Calculated properties

Task: estimate the GGA-PBEsol result for NaCl-type CdSe (P = 2 GPa).
Answer: average volume per atom 21.8 A^3/atom
In experiments on CdSe (P63mc) at ambient pressure, the volume is 28.05 Å³/atom (diffraction).

Task: estimate the LDA result for MnZrF6 [R-3] (remark: doubtful: it includes the strain energy of another functional's geometry).
Answer: E_f -3.37 eV per atom

Q: What does PBEsol+SOC give for CuAl4 [R-3m]?
A: The density of electronic states g(E) within roughly 0.2 eV on either side of the Fermi level is 0.368 states/eV per atom.

Task: estimate the vdW-DF result for HfZrS2Te2 [P-3m1, no. 164] (under biaxial strain of +1.5% in the (0001) plane).
Answer: density of electronic states g(E) within roughly 0.2 eV on either side of the Fermi level 0.331 states/eV per atom and mean in-plane stress σ_∥ (positive = tensile) 1.354 GPa